Computed values

Within PET-OMAD-S (machine-learned potential), S substituting for As (site 1 of 3) in AgSn2As3 (Cc) (1 in 18) is found to have a substitution energy E_sub of -0.20 eV. Sn substituting for Ga in Sr3Ir4Ga4 (I-42m) (1 in 12) was studied in r2SCAN meta-GGA, where its DOS within ~0.4 eV of E_F equals 0.522 states/eV per atom. Within HSE06 hybrid DFT, a K_Li center (site 2 of 2) in hexagonal lithium peroxide (P63/mmc) (1 in 16) is found to have a substitution energy E_sub of 4.12 eV. Within r²SCAN+D3(BJ), a Sb_Nb center in NbTe5 (Cmcm) (1 in 6) is found to have an a-axis length of 3.919 angstrom, a lattice parameter b of 14.44 angstrom, a cell parameter along the c axis of 13.85 angstrom, an average distance from the impurity site to the 8 nearest atoms of 3.097 angstrom and a volumetric strain based on volume per atom of 2.802 %. Within r2SCAN meta-GGA, a neutral Va_Sn center in Zr4NiSn (P4/mcc) (24-atom cell) is found to have a DOS within ~0.4 eV of E_F of 1.156 states/eV per atom. A S_Se center (next to 3 Cu and 1 Ge) in copper germanium selenide (Cmc21) (1 in 18) was studied in r2SCAN meta-GGA, where its a-axis length equals 11.68 angstrom, its lattice parameter b equals 6.771 angstrom, its cell parameter along the c axis equals 6.482 angstrom, its average distance from the impurity site to the 4 nearest atoms equals 2.268 angstrom and its volumetric strain based on volume per atom equals -0.902 %. A (10-10) film of Hf2Si (about 12 Å thick, with Zr for the outermost Hf) was studied in DFT (PBEsol), where its DOS within ~0.2 eV of E_F equals 0.768 states/eV per atom. Within r²SCAN+D3(BJ), As2Se3 (P-3m1) is found to have a volume of 23.2 Å3/atom. Experimentally, As2Se3 (P21/c) has a volume of 25.62 Å³/atom (diffraction). A neutral Va_Co center (site 1 of 5) in IrCo14Pt (P4/mmm) (32-atom cell) was studied in DFT (PBEsol), where its mean outward NN displacement Δr around the defect equals -0.026 angstrom and its maximum host-atom displacement equals 0.046 angstrom. Co3Ni (I4/mmm) was studied in SevenNet-l3i5 (machine-learned potential), where its elastic tensor component C44 equals 137.5 GPa, its polycrystalline Poisson's ratio ν (Hill average) equals 0.303, its polycrystalline longitudinal sound velocity equals 5.835 km/s, its v_t (polycrystal) equals 3.102 km/s and its Debye temperature Θ_D from the average sound velocity equals 465.5 K. Within SOGGA, TlSe-type In0.5Ga0.5Se is found to have a DOS within ~0.4 eV of E_F of 0.142 states/eV per atom. Within BEEF-vdW, Zn substituting for Al in Ni2Cu3Al3 (P-62m) (1 in 9) is found to have a substitution energy E_sub of 0.73 eV.